Calculated properties

Nb3InN [Cmcm, #63] / r²SCAN+SOC / DOS within ~0.2 eV of EF: 0.654 states/eV per atom
In2BiTe [P4/mmm, #123] / r²SCAN+SOC / DOS within ~0.2 eV of EF: 0.405 states/eV per atom / mean magnitude of the group velocity on the Fermi surface: 8.221 10⁵ m/s
C6H11F6N2P [P21/c, #14] / r²SCAN+D3(BJ) / largest C–ligand distance in the first coordination shell: 1.090 angstrom
C3Br5AuClN [P21/m, #11] / r²SCAN+D3(BJ) (remark: doubtful: the cell's symmetry or starting geometry may have kept it from a lower structure) / direction-averaged hole mass mh (harmonic mean): 2.306 mₑ
cubic Ti3Sb, (001) in-plane biaxial strain of -1.6% / r2SCAN / DOS within ~0.2 eV of EF: 1.562 states/eV per atom / energy relative to the unstrained structure: 7.704 meV/atom / average of the two in-plane principal stresses (tension taken as positive): -4.230 GPa
Rb2KAg3Bi2 [R-3m] / PBEsol / calculated direct band gap: 1.256 eV
Co2AgAl [P4/mmm, #123] / PBEsol / lowest q = 0 optical phonon frequency ν_opt (minus sign if imaginary): 86.74 cm^-1
MgSnCSe [Aem2, #39] / PBEsol / ΔHf: 0.15 eV/atom
tetragonal silicon(IV) sulfide [I-42d, #122] / HSE06 / cell parameter a: 5.593 angstrom / c lattice constant: 8.669 angstrom / density: 2.258 g/cm3 / mean nearest-neighbour distance: 2.136 angstrom / minimum distance from S to its nearest neighbors: 2.136 angstrom / largest S–ligand distance in the first coordination shell: 2.136 angstrom; vs experiment: a = 5.42, c = 8.718 Å (diffraction); SiS2 (orthorhombic, Ibam): density = 2.02 g/cm³
BaReF6 [R-3m, #166] / PBEsol / ΔHf: -2.78 eV/atom
Sc3AsSeS [Imm2, #44], (001) in-plane biaxial strain of -1% / SevenNet-0 (machine-learned potential) / energy relative to the unstrained structure: 1.493 meV/atom / average of the two in-plane principal stresses (tension taken as positive): -1.222 GPa
Cs4RbKBi2 [P-6, #174] / r2SCAN / total energy with respect to the P-6m2-ordered phase: -1.109 meV/atom
Co4RhVS8 [R3m] / PBEsol / ΔHf: -0.58 eV/atom
TiS2 (titanium disulphide) [C2/m, #12] / vdW-DF2 / calculated VBM–CBM gap: 0.55 eV; vs experiment: TiS2 (C6 (CdI2 type), P-3m1): optical gap = 0.7 eV (298 K, near-stoichiometric, slightly Ti-rich)
CaOF [C2/m, #12], (001) in-plane biaxial strain of +1.2% / mBEEF / calculated direct band gap: 4.932 eV
MgCd2ZnTe4 [R3m, #160], ordered R3m structure with 20% unlike-atom pairs / GAM (remark: doubtful: it includes the strain energy of another functional's geometry) / ΔHf: -0.35 eV/atom
TlH2N [P21/m, #11], ε_biax = +1.5% in the (001) plane, all other strains zero / r²SCAN-L (remark: doubtful: a control may not isolate what it is meant to, or may not be quite as described) / calculated direct band gap: 1.256 eV
SnSiSSe3 [P21/m, #11] / HSE06+D3 / density: 4.894 g/cm3 / mean nearest-neighbour distance: 2.457 angstrom / cell parameter a: 6.321 angstrom / b-axis length: 3.598 angstrom / c lattice constant: 12.41 angstrom / β (conventional cell): 90.70 °
Ti6C5S [C2/m, #12], under 3 GPa pressure / r2SCAN / DOS within ~0.4 eV of EF: 0.283 states/eV per atom
Al3B3P4As2 [P3m1, #156] / HSE06 / average electron effective mass: 0.37 mₑ
BaSc2Te4O12 [P-1, #2] / PBEsol / direction-averaged hole mass mh (harmonic mean): 1.592 mₑ
corundum-type divanadium trioxide [R-3c, #167] / MACE-MPA-0 (machine-learned potential) / V/N: 10.7 Å3/atom; vs experiment: volume = 9.86 Å³/atom (diffraction)
V6NiPd [Pm-3] / PBEsol / V/N: 12.8 Å3/atom
URhIn [P-62m], +1.5% biaxial strain in the (0001) plane / HSE06 / DOS within ~0.2 eV of EF: 0.611 states/eV per atom / spin polarization near the Fermi level: 8.25 % / maximum site-projected spin moment: 2.070 μB
NaAlSiO4 [C2] / r2SCAN / direction-averaged hole mass mh (harmonic mean): 7.927 mₑ / configurational energy relative to the ordered I-4 structure containing 100% unlike pairs: 40.73 meV/atom
Zr2WSi2 [P4/mbm, #127] / HSE06 / V/N: 16.9 Å3/atom
Cu2PbS2Te [Imm2, #44] / HSE06 / calculated VBM–CBM gap: 0.00 eV
C6H4ClNO [P21, #4], under 0.5 GPa pressure / M06-HF / calculated direct band gap: 9.143 eV
MgCo2 [Fd-3m] / WC / magnetization M: 0.92 Bohr magnetons per atom
Ag2AsF8 [C2/m, #12], cell parameters taken from Ag2SbF8 / LDA / DOS within ~0.4 eV of EF: 0.274 states/eV per atom
WSSe [P3m1, #156], (0001) in-plane biaxial strain of -0.75% / r²SCAN+D3(BJ) / direction-averaged hole mass mh (harmonic mean): 0.872 mₑ / energy relative to the unstrained structure: 1.953 meV/atom / average of the two in-plane principal stresses (tension taken as positive): -2.113 GPa
AuIn [P21/m, #11] / HISS / V/N: 21.0 Å3/atom